{"formula": "Sr2NF", "sg": "R3m", "xc": "HSE06 hybrid DFT", "computed least direct gap [eV]": 2.57, "computed band gap with spin-orbit coupling [eV]": 2.44}
{"formula": "BaMnGeS4", "sg": "Fdd2", "xc": "r²SCAN+rVV10", "computed least direct gap [eV]": 2.14}
{"formula": "Na3IrH6", "sg": "Pnma", "xc": "HSE06 hybrid DFT", "computed least direct gap [eV]": 4.66, "computed band gap with spin-orbit coupling [eV]": 4.30, "computed least direct gap with spin-orbit coupling [eV]": 4.30}
{"formula": "RbGa(SeO4)2", "sg": "P-3", "xc": "r2SCAN meta-GGA", "computed least direct gap [eV]": 4.16}
{"formula": "C15H21NO2", "sg": "P-1", "xc": "HSE06 hybrid DFT", "computed least direct gap [eV]": 5.62, "computed band gap with spin-orbit coupling [eV]": 5.62}
{"formula": "CsLiMoO4", "sg": "F-43m", "xc": "HSE06 hybrid DFT", "computed least direct gap [eV]": 6.12, "computed band gap with spin-orbit coupling [eV]": 5.98, "expt.": "optical gap 4.2 eV (single crystal, optical absorption edge)"}
{"formula": "Na3NpO4(OH)2·6H2O", "sg": "C2/c", "xc": "HSE06 hybrid DFT", "computed least direct gap [eV]": 3.69, "computed band gap with spin-orbit coupling [eV]": 3.31, "computed least direct gap with spin-orbit coupling [eV]": 3.31}
{"formula": "C7H6CuMo2N4O7", "sg": "P-1", "xc": "HSE06 hybrid DFT", "computed least direct gap [eV]": 3.20}